formula  symmetry  system  method  remark  result  experimental value
CsCl-type argentous fluoride  -  biaxial ε_∥ = +2%, (001) plane  PBEsol  -  frequency of the lowest Γ-point optical mode (negative values denote imaginary frequencies) 130.1 cm⁻¹  -
NbWO4  P21/c  at 4 GPa  PBEsol  -  near-Fermi-level density of states (DOS, window half-width ≈ 0.4 eV) 0.910 states/eV per atom  -
Ca3MgF8  Cmmm  -2% biaxial strain in the (010) plane  PBEsol  -  mean atomic volume 12.2 A^3/atom  -
La1 Li1 P2 Pb1  #47  uniaxially strained by +1.5% along [100]  PBE  -  near-Fermi-level density of states (DOS, window half-width ≈ 0.2 eV) 0.301 states/eV per atom; strain energy E_s 1.472 meV atom⁻¹; σ (uniaxial, tension positive) 1.391 GPa  -
Co2 Nb1 Ti1  #25  -  SevenNet-0 (machine-learned potential)  -  frequency of the lowest Γ-point optical mode (negative values denote imaginary frequencies) 33.23 cm⁻¹  -
O6 Pb1 Sn1 Sr2  #25  -  SevenNet-0 (machine-learned potential)  -  mean atomic volume 15.0 A^3/atom  -
CrSBr  Pmmn  at 2 GPa  rev-vdW-DF2  -  frequency of the lowest Γ-point optical mode (negative values denote imaginary frequencies) 81.47 cm⁻¹  -
ordered Zr0.2Ti0.8N  #139  -  LDA  -  heat of formation -2.14 eV per atom  -
silver tantalate  #167  -  SevenNet-0 (machine-learned potential)  -  mean atomic volume 12.5 A^3/atom  AgTaO3 (R3c): volume = 12.10 Å³/atom (diffraction)
CsGdHgSe3  Cmcm  -  PBE+U  -  heat of formation -1.47 eV per atom  -
Re2WTiTe8  Pm  -  PET-OMat-S (machine-learned potential)  doubtful: it includes the strain energy of another functional's geometry  heat of formation -0.15 eV per atom  -
ordered Sc0.5Al0.5N  #166  -  GW (G₀W₀@PBEsol)  -  computed minimum direct energy gap 3.911 eV  -
Ag1 Ni1 Sc2 V2  #123  -  PBE  -  computed band gap 0.00 eV  -
wurtzite indium monophosphide  #186  -  PBE  -  length of lattice vector a 4.206 Å; cell parameter along the c axis 6.902 Å; mass density 4.580 g/cm³; average nearest-neighbor distance 2.577 Å  InP (P63mc): a = 4.142, c = 6.801 Å (nanostructure, X-ray diffraction); InP (sphalerite, F-43m): density = 4.83 g/cm³
Mg1 O3 Zn2  #156  +2.25% biaxial strain in (0001), no Poisson relaxation  PBE  -  strain energy E_s 10.50 meV atom⁻¹; average in-plane normal stress (+ tensile, − compressive) 5.989 GPa  -
Mo1 S1 Te1  #160  biaxial ε_∥ = +1.2%, (0001) plane  HSEsol  -  computed band gap 0.72 eV  -
corundum-type dirhodium trioxide  -  biaxial ε_∥ = -0.8%, (0001) plane  SevenNet-0+D3(BJ) (machine-learned potential)  -  mean atomic volume 10.8 A^3/atom  -
Co2GaAl  P4/mmm  +1.6% biaxial strain in the (100) plane, other dimensions held  r²SCAN  -  near-Fermi-level density of states (DOS, window half-width ≈ 0.2 eV) 0.494 states/eV per atom; mean carrier speed at the Fermi energy 2.448 10⁵ m/s  -
F1 Ta2  #69  -  PBE  -  mean atomic volume 16.2 A^3/atom  -
zinc-blende cadmium(II) telluride  #216  biaxial ε_∥ = +1.5%, (001) plane  PBEsol+D3  without LO-TO splitting  highest phonon wavenumber at q = 0 (without LO–TO splitting) 149 cm⁻¹  unstrained CdTe (F-43m): highest zone-centre phonon = 141 cm⁻¹ (Raman scattering)
La1 Zn5  #191  with the lattice vectors of ErZn5  PBE  -  average nearest-neighbor distance 2.698 Å; mean La-site bond distance (CN = 18) 3.302 Å  -
Nb1 S1 Se1  -  2D sheet  LDA  without LO-TO splitting  highest phonon wavenumber at q = 0 (without LO–TO splitting) 376 cm⁻¹  -
Nb1 Sc1 Ti6  #187  +1.5% [1-100]/[0001] shear strain  PBEsol  -  average nearest-neighbor distance 2.857 Å; shortest Sc–X distance (X in the first shell) 2.903 Å; maximum distance from Sc to its first-shell neighbors 2.942 Å  -
CsRbF2  P4/mmm  -  SevenNet-l3i5+D3(BJ) (machine-learned potential)  without LO-TO splitting  highest phonon wavenumber at q = 0 (without LO–TO splitting) 158 cm⁻¹  -